DFT results

* wurtz-stannite AgCd2GaS4: HSE06 calculated band gap 2.25 eV [lab value: optical gap = 2.15 eV (orthorhombic, 300 K)]
* Sr3CaTi4O12 (Im-3m): HSE06 calculated band gap 3.38 eV
* La4Sb2Te (I-42d): r²SCAN+rVV10 calculated band gap 0.00 eV
* NaLiTe (Pnma): PBE0 calculated band gap 3.84 eV
* K3Bi2(BO3)3 (P21/c): r²SCANh calculated band gap 4.37 eV
* calcium metavanadate (CaV2O6) (C2/m): r2SCAN calculated band gap 3.20 eV
* CuGaTeS (Cc): HSE06 calculated band gap 1.63 eV
* Sr9Cu2Zn4O14 (C2/m): DD-r²SCANH with spin-orbit coupling calculated band gap 4.61 eV
* Sn3WO6 (C2/c): DD-r²SCANH with spin-orbit coupling calculated band gap 3.29 eV
* ordered Cs0.5K0.5AgTe (P-3m1): DD-r²SCANH with spin-orbit coupling calculated band gap 1.64 eV
* barium metaniobate (BaNb2O6) (Pbam): DD-RSH-CAM with spin-orbit coupling calculated band gap 5.13 eV [lab value: BaNb2O6 (C2221): band gap = 3.77 eV (powder, diffuse reflectance)]
* CsLaZnTe3 (Cmcm): DD-r²SCANH with spin-orbit coupling calculated band gap 2.55 eV [lab value: band gap = 2.12 eV (orthorhombic, approximate)]
* MgCd2O3 (Cmcm): HSE06 calculated band gap 1.70 eV
* Li5InS4 (P21/m): r²SCANh calculated band gap 3.67 eV
* Ti2Sn3O10 (Cmm2): HSE06 calculated band gap 3.61 eV
* Ca5VO6 (C2/m): r²SCAN+U calculated band gap 2.38 eV
* strontium orthogermanate (Sr2GeO4) (Fd-3m): HSE06 calculated band gap 3.06 eV
* ordered Mg0.5Hg0.25Cd0.25S (I-42m): HSE06 calculated band gap 2.59 eV
* Cd3Se2S (Cc): HSE06 calculated band gap 1.64 eV
* CsNaHfTe3 (C2/c): HSE06 calculated band gap 1.75 eV
* TlAgPbAs2S5 (P-1): r²SCANh calculated band gap 2.26 eV
* barium dititanate (BaTi2O5) (C2): r2SCAN calculated band gap 2.57 eV [lab value: band gap = 3.4 eV (single crystal, optical absorption edge)]
* MgHgGe2P4 (I-4): r²SCANh calculated band gap 1.87 eV
* CuMgV2O7 (P2/c): r²SCAN+U calculated band gap 1.44 eV